Simulation summary

## BiNiNb2 in #11
r²SCAN results
mean distance from the Bi site to its 2 nearest neighbours: 2.572 Å

## corundum-type Ta2Mg4O9 in #165, -2% biaxial strain in the (11-20) plane
PBEsol results
volume: 10.5 Å³ per atom
observed: unstrained Ta2Mg4O9 (P-3c1): volume 10.82 Å³/atom (diffraction)

## IrMn2O4 in #74, Imma order with 62% unlike pairs
BLYP results
remark: not the ground state; doubtful: it includes the strain energy of another functional's geometry
energy of formation: -1.11 eV per atom

## TaVCo2 in P21/m
MACE-MPA-0 (machine-learned potential) results
lowest optical phonon at the zone centre (negative if imaginary): 96.16 cm⁻¹